DFT results

formula & space group & measured & method & result \\
\hline
cubic PtCuMnSc & F-43m, #216 & - & MACE-MPA-0 (machine-learned potential) & bulk modulus 111 GPa \\
trigonal Cd4STe3 & P3m1, #156 & - & PBEsol+U & atomic volume 31.8 Å³/atom \\
tetragonal GaAuZr2 & P4/mmm, #123 & - & r2SCAN & product of resistivity and electron mean free path in the ab plane 7.784 10⁻¹⁶ Ω m²; ρλ along the c-axis 26.09 10⁻¹⁶ Ω m² \\
tetragonal europium disilicide & I4/mmm, #139 & EuSi2 (P6/mmm): volume = 21.24 Å³/atom (diffraction) & r2SCAN & atomic volume 24.7 Å³/atom \\